Simulation summary

Calculations on MgZn3O4 (P3m1, No. 156) with DFT-PBE yield a hole mass (harmonic mean over directions) of 0.627 m_e.
Calculations on rock-salt ZrN (Fm-3m) (+1.5% biaxial strain in the (001) plane) with DFT (LDA) yield a calculated band gap of 0.00 eV. Experimentally, unstrained ZrN (Fm-3m) has a band gap of 0 eV (a metal, no gap).
Calculations on GeSi3 (P2/m) (+0.8% biaxial strain in the (001) plane) with HSE06@PBE (remark: doubtful: a single step from semilocal orbitals may not be sound here) yield a calculated smallest direct gap of 0.786 eV.
With DFT-PBE, we obtain for vysotskite (PdS) (P42/m) (at 12 GPa) (remark: doubtful: the gap is so narrow that the bands may be crossed or inverted) a calculated band gap of 0.04 eV. As measured, PdS (P42/m) at ambient pressure has a band gap of 1.6 eV.
Calculations on W2S3Se (P-3m1, No. 164) (P-3m1-ordered, unlike-pair fraction 5%) with rVV10 (remark: doubtful: it includes the strain energy of another functional's geometry) yield a formation energy of -0.76 eV per atom.
With PET-OMat-S (machine-learned potential), we obtain for Ti2TaNi6Pt3 (Pmm2, No. 25) (remark: without LO-TO splitting) a highest zone-center phonon of 284 cm⁻¹.
With LAK, we obtain for HfZrTi2N4 (F222) a density of states within about 0.4 eV of the Fermi level of 0.390 states/eV per atom.
Calculations on LiNbO3 (P21/c, No. 14) with DFT-PBEsol yield a volume of 12.0 Å³ per atom. Experiment gives LiNbO3 (R3c) a volume of 10.62 Å³/atom (300 K, diffraction).